First-principles data

Formula & Space group & System & Functional & net magnetization [μB per atom] & expt. \\
\hline
rhombohedral CoNi & R$\bar{3}$m, rhombohedral & at 9 GPa & r²SCAN & 1.23 & CoNi (alloy, Fm-3m) at ambient pressure: saturation moment per atom 1.235 μB (magnetic induction) \\
Fe3Ge & Fm-3m & - & HLE17 & 1.77 & saturation moment per atom 1.323 μB (saturation magnetisation) \\
HfMn3Ga8 & P3m1 & - & BLYP & 0.85 & - \\
ZnNiO2 & Pmmm & - & WC & 0.00 & - \\